{"compound": "Mn7Ru", "space_group": "I4/mmm", "method": "PBEsol", "unit cell dimension a [Å]": 3.564, "lattice parameter c [Å]": 13.97, "crystallographic density Dx [g cm⁻³]": 9.086, "nearest-neighbor distance averaged over all atoms [Å]": 2.454}
{"compound": "TiVCr2N4", "space_group": "Pmmm, #47", "method": "r2SCAN", "unit cell dimension a [Å]": 2.961, "b [Å]": 4.196, "lattice parameter c [Å]": 5.933, "crystallographic density Dx [g cm⁻³]": 5.831, "nearest-neighbor distance averaged over all atoms [Å]": 2.091}
{"compound": "WMo2S4Te2", "space_group": "P3m1", "method": "r2SCAN+D3(BJ)", "unit cell dimension a [Å]": 3.276, "lattice parameter c [Å]": 20.10, "crystallographic density Dx [g cm⁻³]": 6.748, "nearest-neighbor distance averaged over all atoms [Å]": 2.513}
{"compound": "SO4", "space_group": "C2/c, #15", "method": "rVV10", "unit cell dimension a [Å]": 8.462, "crystallographic density Dx [g cm⁻³]": 2.261, "nearest-neighbor distance averaged over all atoms [Å]": 1.492, "interaxial angle β in the conventional cell [deg]": 118.1}
{"compound": "trirutile-type MgTa2O6", "system": "[110] axis strained uniaxially by -3%", "experiment": "unstrained MgTa2O6 (tetragonal, FeTa2O6 type, P42/mnm): a = 4.71, c = 9.2 Å", "method": "HSE06", "unit cell dimension a [Å]": 4.648, "lattice parameter c [Å]": 9.283, "crystallographic density Dx [g cm⁻³]": 7.987, "nearest-neighbor distance averaged over all atoms [Å]": 1.976, "min. Ta–1NN distance [Å]": 1.949, "maximum first-shell Ta–neighbour separation r_max [Å]": 1.990}
{"compound": "Ca2CrO4", "space_group": "I4/mmm, #139", "method": "r2SCAN", "unit cell dimension a [Å]": 3.692, "lattice parameter c [Å]": 12.02, "crystallographic density Dx [g cm⁻³]": 3.974, "nearest-neighbor distance averaged over all atoms [Å]": 2.002, "min. Cr–1NN distance [Å]": 1.846, "maximum first-shell Cr–neighbour separation r_max [Å]": 1.969}
{"compound": "SmAuGe", "space_group": "Cmc21", "system": "-2% biaxial strain in the (0001) plane", "method": "PBEsol", "unit cell dimension a [Å]": 4.347, "b [Å]": 7.535, "lattice parameter c [Å]": 7.977, "crystallographic density Dx [g cm⁻³]": 10.68, "nearest-neighbor distance averaged over all atoms [Å]": 2.718, "min. Au–1NN distance [Å]": 2.528}
{"compound": "Cu3CS4", "space_group": "I-42m, #121", "system": "[001] axis strained uniaxially by -1%", "method": "r2SCAN", "unit cell dimension a [Å]": 5.045, "lattice parameter c [Å]": 9.618, "crystallographic density Dx [g cm⁻³]": 4.489, "nearest-neighbor distance averaged over all atoms [Å]": 2.011, "min. S–1NN distance [Å]": 1.858, "maximum first-shell S–neighbour separation r_max [Å]": 1.858}
{"compound": "Ta2Se5", "space_group": "Pmmn, #59", "method": "HSE06+D3", "unit cell dimension a [Å]": 4.731, "b [Å]": 15.14, "lattice parameter c [Å]": 6.500, "crystallographic density Dx [g cm⁻³]": 5.398, "nearest-neighbor distance averaged over all atoms [Å]": 2.372, "min. Ta–1NN distance [Å]": 2.244}
{"compound": "Ag2CuIn2", "space_group": "C2/m, #12", "system": "(010) in-plane biaxial strain of +1.5%", "method": "r2SCAN", "unit cell dimension a [Å]": 11.06, "b [Å]": 2.989, "lattice parameter c [Å]": 7.353, "crystallographic density Dx [g cm⁻³]": 8.881, "nearest-neighbor distance averaged over all atoms [Å]": 2.706, "min. Cu–1NN distance [Å]": 2.688}
{"compound": "LaNa3Te3", "space_group": "R-3", "method": "r2SCAN", "unit cell dimension a [Å]": 8.675, "lattice parameter c [Å]": 22.98, "crystallographic density Dx [g cm⁻³]": 3.929, "nearest-neighbor distance averaged over all atoms [Å]": 3.066}
{"compound": "TiCr2AlC2", "space_group": "P63/mmc", "experiment": "a = 2.926, c = 17.867 Å (295 K, powder X-ray diffraction), density 5.04 g/cm³ (ceramic)", "method": "r2SCAN", "unit cell dimension a [Å]": 2.964, "lattice parameter c [Å]": 17.78, "crystallographic density Dx [g cm⁻³]": 4.979, "nearest-neighbor distance averaged over all atoms [Å]": 2.132}